Relaxed structures from a DFT study of Sr on Zn's site in ZnO (P63mc); neutral

They can include metastable forms, forms that only their symmetry keeps from distorting, and reference structures, such as a clean host or a free molecule. Many lattices were held, and may come from another functional.

A supercell with the defect (36 O, 1 Sr and 35 Zn atoms), relaxed in r2SCAN:
72
Lattice="9.7223 0 0 4.8612 8.4198 0 0 0 10.4402" pbc="T T T"
Zn 3.293 1.863 0.01
Zn 6.437 1.864 0.009
Sr 9.725 1.875 0.029
Zn 4.865 4.68 0.004
Zn 8.09 4.728 0.009
Zn 11.363 4.728 0.009
Zn 12.935 7.45 0.009
Zn 6.518 7.45 0.01
O 3.223 1.864 1.994
O 6.495 1.864 1.993
O 4.859 4.676 1.98
O 8.113 4.666 1.993
O 11.328 4.666 1.994
O 6.477 7.499 1.994
O 9.72 7.483 1.969
O 12.964 7.499 1.993
O 9.721 1.87 2.366
Zn 4.859 0.929 2.599
Zn 3.239 3.741 2.607
Zn 6.478 3.741 2.607
Zn 4.858 6.545 2.607
Zn 8.104 6.549 2.599
Zn 11.336 6.549 2.599
Zn 1.655 0.912 2.738
Zn 8.062 0.912 2.738
Zn 9.719 3.783 2.738
O 4.864 0.932 4.572
O 3.254 3.751 4.581
O 6.474 3.751 4.581
O 4.864 6.538 4.581
O 8.11 6.554 4.572
O 11.34 6.554 4.572
O 1.645 0.925 4.705
O 8.082 0.925 4.704
O 9.725 3.77 4.704
Zn 3.276 1.893 5.228
Zn 6.453 1.893 5.229
Zn 4.865 4.68 5.243
Zn 8.074 4.699 5.229
Zn 11.378 4.699 5.229
Zn 6.485 7.45 5.229
Zn 9.727 7.487 5.218
Zn 12.967 7.45 5.228
Zn 9.726 1.874 5.255
O 3.27 1.893 7.19
O 6.447 1.893 7.191
O 4.858 4.675 7.22
O 8.062 4.692 7.19
O 11.377 4.691 7.191
O 6.474 7.442 7.191
O 12.966 7.442 7.19
O 9.72 7.482 7.194
O 9.719 1.869 7.279
Zn 1.668 0.903 7.755
Zn 4.857 0.928 7.842
Zn 8.047 0.902 7.755
Zn 9.719 3.799 7.755
Zn 8.103 6.549 7.842
Zn 11.335 6.548 7.842
Zn 3.239 3.74 7.852
Zn 6.476 3.74 7.852
Zn 4.858 6.543 7.852
O 1.87 0.795 9.693
O 7.858 0.795 9.693
O 9.725 4.031 9.692
O 4.864 0.927 9.808
O 3.238 3.741 9.839
O 6.49 3.741 9.838
O 4.865 6.557 9.838
O 8.115 6.557 9.808
O 11.337 6.557 9.808
Zn 9.727 7.487 10.423

A supercell with the defect (96 O, 1 Sr and 95 Zn atoms), relaxed in r2SCAN:
192
Lattice="12.9631 0 0 6.4815 11.2264 0 0 0 15.6603" pbc="T T T"
Zn 3.328 1.857 -0.001
Zn 6.483 1.889 0.02
Zn 9.637 1.856 -0.001
Zn 4.861 4.677 0.002
Zn 8.105 4.677 0.002
Zn 11.313 4.76 -0.001
Zn 14.615 4.76 -0.001
Zn 6.482 7.487 0.003
Zn 9.708 7.476 0.02
Zn 16.22 7.476 0.02
Zn 8.159 10.224 0
Zn 17.769 10.224 -0.001
O 3.235 1.867 1.984
O 6.481 1.875 1.998
O 9.728 1.867 1.984
O 4.856 4.674 1.985
O 8.106 4.674 1.985
O 11.348 4.674 1.984
O 14.577 4.674 1.984
O 6.481 7.49 1.985
O 9.718 7.482 1.999
O 12.963 7.48 1.98
O 16.207 7.482 1.998
O 8.101 10.298 1.984
O 11.339 10.292 1.98
O 14.587 10.292 1.98
O 17.824 10.298 1.984
O 12.963 1.871 2.312
Zn 4.861 0.933 2.617
Zn 8.1 0.933 2.617
Zn 3.235 3.739 2.618
Zn 6.481 3.747 2.614
Zn 9.727 3.738 2.618
Zn 4.865 6.545 2.614
Zn 8.096 6.545 2.614
Zn 14.582 6.55 2.617
Zn 11.343 6.55 2.617
Zn 6.481 9.361 2.618
Zn 9.724 9.355 2.617
Zn 12.962 9.355 2.599
Zn 16.201 9.355 2.617
Zn 1.657 0.914 2.705
Zn 11.305 0.914 2.706
Zn 12.962 3.785 2.705
O 4.863 0.937 4.596
O 8.102 0.937 4.596
O 3.241 3.742 4.6
O 6.482 3.744 4.592
O 9.723 3.742 4.6
O 4.863 6.548 4.592
O 8.101 6.548 4.592
O 11.341 6.549 4.596
O 14.586 6.549 4.596
O 6.482 9.357 4.6
O 9.722 9.354 4.596
O 12.964 9.356 4.581
O 16.205 9.354 4.596
O 1.647 0.921 4.673
O 11.318 0.921 4.674
O 12.964 3.772 4.673
Zn 6.482 1.874 5.219
Zn 12.964 1.872 5.214
Zn 4.865 4.68 5.221
Zn 8.1 4.68 5.221
Zn 6.482 7.482 5.221
Zn 9.721 7.483 5.219
Zn 12.964 7.487 5.216
Zn 16.207 7.483 5.219
Zn 11.346 10.29 5.216
Zn 14.582 10.29 5.216
Zn 3.259 1.879 5.255
Zn 9.706 1.879 5.255
Zn 11.328 4.689 5.255
Zn 14.6 4.689 5.255
Zn 8.105 10.273 5.255
Zn 17.823 10.273 5.256
O 3.244 1.871 7.231
O 6.481 1.874 7.198
O 9.718 1.872 7.231
O 12.963 1.871 7.212
O 4.866 4.68 7.198
O 8.096 4.68 7.198
O 11.34 4.68 7.231
O 14.585 4.68 7.231
O 6.481 7.478 7.198
O 9.718 7.482 7.198
O 12.962 7.488 7.194
O 16.206 7.482 7.198
O 8.103 10.287 7.231
O 11.345 10.288 7.194
O 14.58 10.289 7.194
O 17.823 10.287 7.232
Zn 1.613 0.939 7.844
Zn 4.869 0.929 7.829
Zn 8.093 0.929 7.829
Zn 11.349 0.939 7.844
Zn 3.251 3.748 7.833
Zn 6.481 3.743 7.834
Zn 9.711 3.748 7.834
Zn 12.962 3.734 7.844
Zn 4.861 6.548 7.834
Zn 8.1 6.548 7.834
Zn 11.343 6.559 7.829
Zn 14.581 6.559 7.829
Zn 6.481 9.342 7.833
Zn 9.731 9.35 7.829
Zn 12.962 9.355 7.83
Zn 16.194 9.351 7.829
O 1.613 0.941 9.835
O 4.871 0.929 9.804
O 8.095 0.929 9.804
O 11.352 0.941 9.835
O 6.482 3.745 9.813
O 12.964 3.734 9.835
O 3.255 3.75 9.806
O 9.71 3.75 9.806
O 4.864 6.548 9.812
O 8.1 6.548 9.813
O 11.345 6.56 9.804
O 14.583 6.56 9.804
O 6.483 9.341 9.806
O 9.733 9.352 9.804
O 12.964 9.356 9.807
O 16.195 9.352 9.804
Zn 3.256 1.878 10.412
Zn 6.483 1.874 10.438
Zn 9.71 1.878 10.412
Zn 11.332 4.687 10.412
Zn 14.597 4.687 10.412
Zn 9.721 7.484 10.438
Zn 12.964 7.488 10.442
Zn 16.207 7.484 10.438
Zn 8.105 10.277 10.412
Zn 11.347 10.29 10.441
Zn 14.582 10.29 10.441
Zn 17.824 10.277 10.411
Zn 12.964 1.872 10.495
Zn 4.867 4.681 10.453
Zn 8.098 4.681 10.453
Zn 6.483 7.48 10.453
O 3.274 1.889 12.385
O 6.481 1.878 12.412
O 9.689 1.889 12.385
O 4.865 4.68 12.432
O 8.098 4.68 12.432
O 11.31 4.697 12.386
O 14.616 4.697 12.385
O 6.481 7.479 12.432
O 9.716 7.48 12.413
O 12.963 7.484 12.419
O 16.21 7.481 12.412
O 8.102 10.252 12.385
O 11.343 10.29 12.418
O 14.583 10.29 12.419
O 17.824 10.252 12.385
O 12.963 1.871 12.515
Zn 1.687 0.896 12.977
Zn 4.87 0.934 13.046
Zn 8.092 0.935 13.046
Zn 11.275 0.896 12.976
Zn 12.963 3.819 12.977
Zn 11.338 6.556 13.046
Zn 14.587 6.556 13.046
Zn 9.727 9.347 13.046
Zn 16.199 9.348 13.046
Zn 3.241 3.742 13.05
Zn 6.481 3.739 13.054
Zn 9.721 3.742 13.05
Zn 4.858 6.55 13.054
Zn 8.104 6.55 13.054
Zn 6.481 9.354 13.05
Zn 12.963 9.355 13.052
O 1.901 0.775 14.915
O 11.064 0.775 14.914
O 12.964 4.066 14.915
O 4.921 0.924 15.021
O 8.044 0.924 15.021
O 3.232 3.737 15.042
O 9.733 3.737 15.042
O 6.482 3.751 15.038
O 4.869 6.545 15.038
O 8.095 6.545 15.038
O 11.324 6.606 15.021
O 14.604 6.606 15.021
O 9.763 9.31 15.021
O 16.165 9.311 15.021
O 6.482 9.367 15.042
O 12.964 9.355 15.029
Sr 12.963 1.871 15.629
Zn 12.964 7.49 15.652
Zn 11.349 10.288 15.652
Zn 14.579 10.288 15.652

A supercell with the defect (36 O, 1 Sr and 35 Zn atoms), relaxed in HSE06 with r2SCAN's correction to the forces for the k-mesh:
72
Lattice="9.7644 0 0 4.8822 8.4562 0 0 0 10.4873" pbc="T T T"
Zn 3.308 1.87 0.008
Zn 6.463 1.87 0.008
Sr 9.767 1.883 0.022
Zn 4.886 4.7 0.004
Zn 8.126 4.749 0.007
Zn 11.41 4.75 0.008
Zn 6.548 7.483 0.007
Zn 12.988 7.482 0.008
O 3.239 1.872 2.004
O 6.522 1.872 2.003
O 4.88 4.696 1.99
O 8.147 4.687 2.003
O 11.378 4.687 2.003
O 6.506 7.53 2.003
O 9.763 7.515 1.982
O 13.02 7.53 2.003
O 9.763 1.878 2.351
Zn 4.88 0.933 2.615
Zn 3.253 3.757 2.62
Zn 6.506 3.757 2.62
Zn 4.88 6.574 2.619
Zn 8.139 6.577 2.614
Zn 11.385 6.577 2.614
Zn 1.658 0.918 2.743
Zn 8.101 0.918 2.743
Zn 9.762 3.794 2.743
O 4.884 0.936 4.597
O 3.266 3.765 4.604
O 6.503 3.765 4.604
O 4.885 6.568 4.604
O 8.144 6.581 4.597
O 11.39 6.581 4.597
O 1.65 0.929 4.718
O 8.119 0.929 4.718
O 9.767 3.783 4.718
Zn 9.768 7.519 5.241
Zn 3.286 1.898 5.252
Zn 6.484 1.898 5.252
Zn 9.767 1.881 5.278
Zn 4.885 4.7 5.263
Zn 8.111 4.717 5.252
Zn 11.423 4.716 5.252
Zn 6.513 7.485 5.252
Zn 13.023 7.486 5.252
O 3.283 1.9 7.224
O 6.478 1.9 7.224
O 8.101 4.711 7.224
O 11.424 4.711 7.224
O 6.504 7.479 7.224
O 9.763 7.516 7.228
O 13.022 7.478 7.224
O 9.762 1.878 7.312
O 4.881 4.697 7.252
Zn 1.676 0.908 7.799
Zn 8.083 0.908 7.799
Zn 9.762 3.816 7.798
Zn 4.88 0.934 7.875
Zn 3.255 3.758 7.885
Zn 6.505 3.758 7.885
Zn 4.88 6.572 7.885
Zn 8.139 6.578 7.875
Zn 11.386 6.578 7.875
O 1.867 0.805 9.748
O 7.902 0.804 9.747
O 9.767 4.034 9.747
O 4.884 0.931 9.852
O 3.252 3.757 9.882
O 6.518 3.757 9.882
O 4.885 6.585 9.882
O 8.149 6.585 9.853
O 11.385 6.585 9.853
Zn 9.768 7.519 10.473

A supercell with the defect (36 O, 1 Sr and 35 Zn atoms), relaxed in PBEsol with r2SCAN's correction to the forces for the k-mesh:
72
Lattice="9.708 0 0 4.854 8.4074 0 0 0 10.449" pbc="T T T"
Zn 3.288 1.862 0.012
Zn 6.429 1.862 0.012
Sr 9.712 1.872 0.035
Zn 4.859 4.674 0.007
Zn 8.079 4.721 0.011
Zn 11.347 4.721 0.012
Zn 6.509 7.44 0.011
Zn 12.917 7.44 0.012
O 3.218 1.861 1.993
O 6.483 1.861 1.993
O 4.851 4.668 1.981
O 8.098 4.658 1.993
O 11.311 4.658 1.993
O 6.466 7.486 1.993
O 9.705 7.471 1.97
O 12.944 7.486 1.993
O 9.704 1.866 2.36
Zn 4.85 0.927 2.605
Zn 3.233 3.734 2.613
Zn 6.466 3.734 2.613
Zn 4.85 6.534 2.613
Zn 8.09 6.538 2.604
Zn 11.318 6.538 2.605
Zn 1.65 0.909 2.737
Zn 8.049 0.909 2.737
Zn 9.704 3.776 2.737
O 4.858 0.931 4.576
O 3.25 3.746 4.584
O 6.465 3.746 4.585
O 4.858 6.529 4.584
O 8.099 6.545 4.575
O 11.325 6.545 4.575
O 1.643 0.924 4.702
O 8.071 0.924 4.702
O 9.712 3.765 4.702
Zn 3.271 1.89 5.234
Zn 6.446 1.89 5.234
Zn 4.858 4.674 5.25
Zn 8.064 4.692 5.234
Zn 11.361 4.692 5.234
Zn 6.477 7.441 5.234
Zn 12.949 7.441 5.234
Zn 9.713 7.477 5.224
Zn 9.712 1.872 5.257
O 3.263 1.889 7.195
O 6.439 1.889 7.196
O 4.851 4.668 7.225
O 8.052 4.683 7.196
O 11.358 4.683 7.196
O 6.465 7.433 7.196
O 12.946 7.433 7.195
O 9.705 7.471 7.198
O 9.705 1.866 7.277
Zn 1.663 0.903 7.768
Zn 4.85 0.926 7.849
Zn 8.037 0.902 7.768
Zn 9.704 3.79 7.768
Zn 8.091 6.539 7.848
Zn 11.318 6.539 7.849
Zn 3.234 3.735 7.861
Zn 6.466 3.735 7.86
Zn 4.851 6.533 7.86
O 1.862 0.798 9.704
O 7.853 0.798 9.705
O 9.712 4.018 9.704
O 4.857 0.926 9.814
O 3.235 3.736 9.845
O 6.481 3.736 9.844
O 4.858 6.547 9.844
O 8.104 6.548 9.813
O 11.32 6.548 9.814
Zn 9.713 7.477 10.435
